Formula, Space group, Case, measured, Theory, Remark, Result
Hf2TiN3, "C2/m, no. 12", Immm configuration, -, GGA-PBE, -, density of states within about 0.4 eV of the Fermi energy 0.382 states/eV per atom
Hf5C5O2, "C2/m, no. 12", -, -, GGA-PBE, -, density of states within about 0.4 eV of the Fermi energy 0.154 states/eV per atom
PtPdSi2, "Pmc2_1, no. 26", -, -, GGA-PBE, -, density of states within about 0.4 eV of the Fermi energy 0.271 states/eV per atom; configurational energy (P21/m ordering taken as zero) 12.46 meV/atom
O3-LiNiO2, -, -, -, GGA-PBEsol, -, density of states within about 0.4 eV of the Fermi energy 0.545 states/eV per atom; spin polarization near E_F 90.09 %; maximum site-projected spin moment 0.745 Bohr magnetons
TiTaNbCo9, "P4mm, no. 99", +3% equibiaxial strain in (110), -, DFT-LDA, -, density of states within about 0.4 eV of the Fermi energy 1.246 states/eV per atom
CuAl2Se4, "Fd-3m, no. 227", -, -, SCAN, doubtful, density of states within about 0.4 eV of the Fermi energy 0.477 states/eV per atom
Pt2NiCu9, P4/mmm, -, -, PW91, doubtful, density of states within about 0.4 eV of the Fermi energy 0.471 states/eV per atom
TiV3Co4Si4, "Pm, no. 6", +1.6% [100] uniaxial strain, -, GGA-PBEsol, -, density of states within about 0.4 eV of the Fermi energy 0.745 states/eV per atom; E_strain 2.297 meV/atom; σ_uniaxial (tensile > 0) 3.960 GPa
TaCo2Al, P4/mmm, spins alternating (110) planes, TaCo2Al (Fm-3m): ordered moment = 0.75 μB (for Co), GGA-PBEsol, -, density of states within about 0.4 eV of the Fermi energy 0.936 states/eV per atom; maximum site-projected spin moment 0.000 Bohr magnetons; energy relative to the ferromagnetically initialized state -5.83 meV per Co atom
HfNbAlC, P-3m1, P-3m1 order with 0% unlike pairs, -, GGA-PBE, -, density of states within about 0.4 eV of the Fermi energy 0.354 states/eV per atom
Mo3ReS8, "Pmm2, no. 25", -1.6% equibiaxial strain in (010), -, rev-vdW-DF2, -, density of states within about 0.4 eV of the Fermi energy 0.236 states/eV per atom; E_strain 6.854 meV/atom; average of the two in-plane principal stresses (tension taken as positive) -3.845 GPa
VWB4, "P-6m2, no. 187", -, -, r²SCAN, -, density of states within about 0.4 eV of the Fermi energy 0.291 states/eV per atom